Q: What does PBEsol give for bcc Ag?
A: The average volume per atom is 16.7 Å^3/atom.
In the lab, Ag (Fm-3m) shows a volume of 17.06 Å³/atom (diffraction).

Q: What does PBEsol give for ordered In₀.₂₅Ga₀.₇₅N (Cm) (-1.5% biaxial strain in the (100) plane)?
A: The average volume per atom is 12.1 Å^3/atom.

Q: What does PW91 give for rock salt CaSe (at 0.5 GPa)?
A: The average volume per atom is 26.2 Å^3/atom.

Task: estimate the PBEsol result for MgCu2-type SrAl₂ (Fd3̄m).
Answer: average volume per atom 22.9 Å^3/atom

Q: What does r2SCAN give for Cu3AsSe3 (R3c)?
A: The average volume per atom is 19.3 Å^3/atom.

Q: What does PBEsol give for VMnAs (P4/nmm) (+1.5% biaxial strain in the (100) plane) (remark: doubtful: the cells may differ in a second way, such as a distortion that only some of them made, so their differences needn't come from the stated change)?
A: The average volume per atom is 13.5 Å^3/atom.
Experimentally, unstrained VMnAs (P4/nmm) has a volume of 14.97 Å³/atom (diffraction).

Task: estimate the PBEsol result for SbAlPAs (P3m1).
Answer: average volume per atom 26.5 Å^3/atom

Task: estimate the PBEsol result for Fe₇Co (Im3̄m).
Answer: average volume per atom 10.9 Å^3/atom

Q: What does PBEsol give for WS3 (P4/nmm)?
A: The average volume per atom is 29.1 Å^3/atom.

Q: What does MACE-MPA-0 (machine-learned potential) give for FeZnO₂ (P6̄m2) (remark: not the ground state)?
A: The average volume per atom is 12.2 Å^3/atom.

Q: What does PBEsol give for bcc Fe (Im-3m) (+1.2% uniaxial strain along [001])?
A: The average volume per atom is 10.8 Å^3/atom.
In experiments on unstrained Fe (Im-3m), the volume is 11.76 Å³/atom (298 K, diffraction).

Q: What does PET-OMat-S (machine-learned potential) give for Zr3TiSnAl3 (Pm)?
A: The average volume per atom is 19.4 Å^3/atom.

Q: What does PBEsol give for CrCo2Al (Fm-3m)?
A: The average volume per atom is 11.2 Å^3/atom.

Task: estimate the r2SCAN result for HfTi₅N₆ (P6̄m2).
Answer: average volume per atom 9.9 Å^3/atom

Task: estimate the PET-MAD-S 1.6 (machine-learned potential) result for TaNb₂N₃ (Immm).
Answer: average volume per atom 10.9 Å^3/atom

Task: estimate the PBE result for HfZrNb₂O₈ (P4̄m2) (-3% biaxial strain in the (001) plane).
Answer: average volume per atom 10.6 Å^3/atom

Q: What does PBE give for Pt₃Al₄ (C2/m) (remark: doubtful: it relaxed to a cell whose proportions differ from the given one's by over 8%)?
A: The average volume per atom is 17.8 Å^3/atom.

Q: What does LDA give for CuPdNiGa (F-43m)?
A: The average volume per atom is 12.1 Å^3/atom.

Q: What does r2SCAN give for HgZnSSe (R3m)?
A: The average volume per atom is 24.2 Å^3/atom.

Task: estimate the non-SCC DFTB (tight binding) result for SiO₂ (C2) (at 10 GPa).
Answer: average volume per atom 12.4 Å^3/atom
Experimentally, SiO2 (P3221) at ambient pressure has a volume of 12.56 Å³/atom (diffraction).

Task: estimate the MACE-MPA-0 (machine-learned potential) result for Hf₂ZrSiO₈ (I4̄m2).
Answer: average volume per atom 12.3 Å^3/atom

Task: estimate the PBE result for ordered In₀.₈Ga₀.₂P (I4̄m2).
Answer: average volume per atom 25.3 Å^3/atom

Task: estimate the r2SCAN result for Cu₃NbSe₃S (R3m) (+1% biaxial strain in the (11-20) plane).
Answer: average volume per atom 22.5 Å^3/atom

Q: What does PBEsol give for AlInGa₂As₄ (P4̄m2) (-0.75% uniaxial strain along [110])?
A: The average volume per atom is 24.1 Å^3/atom.

Q: What does PET-OMAD-S (machine-learned potential) give for KNbSe₂ (P6₃/mmc) (-2% biaxial strain in the (0001) plane)?
A: The average volume per atom is 21.5 Å^3/atom.
As measured, unstrained KNbSe2 (P63/mmc) has a volume of 22.34 Å³/atom (diffraction).

Q: What does PBE give for PbCuO2 (P4/mmm)?
A: The average volume per atom is 14.1 Å^3/atom.

Q: What does optB88-vdW give for 2H-WSe2 (P63/mmc) (-3.6% biaxial strain in the (0001) plane)?
A: The average volume per atom is 20.4 Å^3/atom.
When unstrained WSe2 (P63/mmc) is measured, the volume is 20.26 Å³/atom (diffraction).

Q: What does r2SCAN give for galena (PbS) (Fm-3m)?
A: The average volume per atom is 26.6 Å^3/atom.
Experiment gives it a volume of 25.91 Å³/atom (150 K, diffraction).

Q: What does r2SCAN give for TiMo₃CN₃ (P3m1)?
A: The average volume per atom is 10.0 Å^3/atom.

Task: estimate the PBE+D3 result for gamma-InSe.
Answer: average volume per atom 29.7 Å^3/atom

Task: estimate the PBE result for GeSi₂O₆ (C222).
Answer: average volume per atom 14.9 Å^3/atom

Task: estimate the PET-OMat-S (machine-learned potential) result for CdNiO₂ (R3̄m).
Answer: average volume per atom 11.4 Å^3/atom